At the vdW-DF3-opt1 level, BiF2Cl (Cmcm) (remark: doubtful: it includes the strain energy of another functional's geometry) shows a formation energy of -2.08 eV per atom.
According to r2SCAN+rVV10, a neutral Rh vacancy in CrIr2Rh (P4/mmm) (32-atom cell) (remark: doubtful) has a net spin moment of the cell of 12.52 μB.
According to r2SCAN, a neutral Co vacancy in Sr2RuCoO6 (C2/m) (40-atom cell, from the pure elements) has a formation energy of 4.58 eV.
At the HSE06 level, In at the Zn position (In_Zn) (site 1 of 2) in Zn3Ta2O8 (C2/c) (substituted fraction x = 1/6) shows a calculated widest gap near the Fermi level of 4.179 eV and a calculated gap between filled and empty levels of 0.000 eV. Experimentally, undoped Zn3Ta2O8 (C2/c) has a band gap of 4.5 eV (powder, UV-Vis diffuse reflectance).
According to PBEsol, an In5P2As3(100) slab (I-4m2) (d_slab = 8.5 Å) has an electron affinity of 4.05 eV.
According to PBEsol, a neutral Fe vacancy (V_Fe) in BaFeRhAs2 (I-4m2) (supercell of 25 atoms) has a density of states within about 0.4 eV of the Fermi level of 0.617 states/eV per atom.
At the r2SCAN level, a HfTaGe(001) slab (P4/nmm) (d_slab = 7.4 Å) shows a density of states within about 0.2 eV of the Fermi level of 1.351 states/eV per atom.
According to PET-MAD-S 1.6+D3(BJ) (machine-learned potential), ThIrBi (F-43m) has a bulk modulus of 116 GPa.